CdSnAsP in I212121 was studied in HSE06+D3, where its average volume per atom equals 25.7 A^3/atom.

Sr2As2O7 in P-1 was studied in r2SCAN, where its average volume per atom equals 14.8 A^3/atom.

Within r2SCAN, Sr3Al2O6 in R3 is found to have an average volume per atom of 15.4 A^3/atom.

Within r2SCAN+rVV10, CuNb2Te4 in P21/m is found to have an average volume per atom of 24.4 A^3/atom.

Within r2SCAN, Sc20Si4NS16 in P-4 (spin polarisation off) is found to have an average volume per atom of 18.3 A^3/atom.

Within r2SCAN, Tb2TeS in R3m is found to have an average volume per atom of 25.1 A^3/atom.

Within r2SCAN, Hf2CuSi4 in Cmcm is found to have an average volume per atom of 15.5 A^3/atom.

stannite Cu2CdSnSe4 was studied in r2SCAN, where its average volume per atom equals 24.6 A^3/atom. In the lab, it shows a volume of 24.26 Å³/atom (diffraction).